We ran PET-MAD-S 1.6+D3(BJ) (machine-learned potential) on Ga7AlAs7P in R3m and found that its V/N is 22.1 Å³ per atom.

When hexagonal BaSi$_2$ in No. 191 (-3% equibiaxial strain in (11$\bar{2}$0)) is calculated with SevenNet-0 (machine-learned potential), the V/N is 25.2 Å³ per atom. Measurements on unstrained BaSi2 (P6/mmm) find a volume of 26.87 Å³/atom (diffraction).

We ran GGA-PBEsol on tetragonal LiAgAl$_2$Se$_4$ in No. 82 and found that its V/N is 23.4 Å³ per atom.

We ran DFT-LDA on orthorhombic VNb in No. 65 and found that its V/N is 14.9 Å³ per atom.

We ran r²SCAN on Y2Ge2O7 in C2/m (+2% biaxial strain in the (001) plane) and found that its V/N is 14.3 Å³ per atom. In the lab, unstrained Y2Ge2O7 (P43212) shows a volume of 13.01 Å³/atom (295 K, diffraction).

We ran SCAN on CsPN2 in Fd-3m and found that its V/N is 13.7 Å³ per atom.

We ran r²SCAN+rVV10 on Heusler Co$_2$FeSn and found that its V/N is 13.1 Å³ per atom.

When Ba3Y in Cmmm is calculated with PET-OMat-S (machine-learned potential), the V/N is 52.1 Å³ per atom.

We ran r²SCAN on trigonal Ca$_2$Au$_2$PSb in No. 156 (external pressure of 2 GPa) and found that its V/N is 22.5 Å³ per atom.

We ran r²SCAN on Pt8Pd2ZnHg in I4/mmm and found that its V/N is 15.4 Å³ per atom.

We ran r²SCAN on Mo3V in Cmcm and found that its V/N is 15.0 Å³ per atom.

We ran HSE on Ti4Pt in R-3m and found that its V/N is 16.0 Å³ per atom.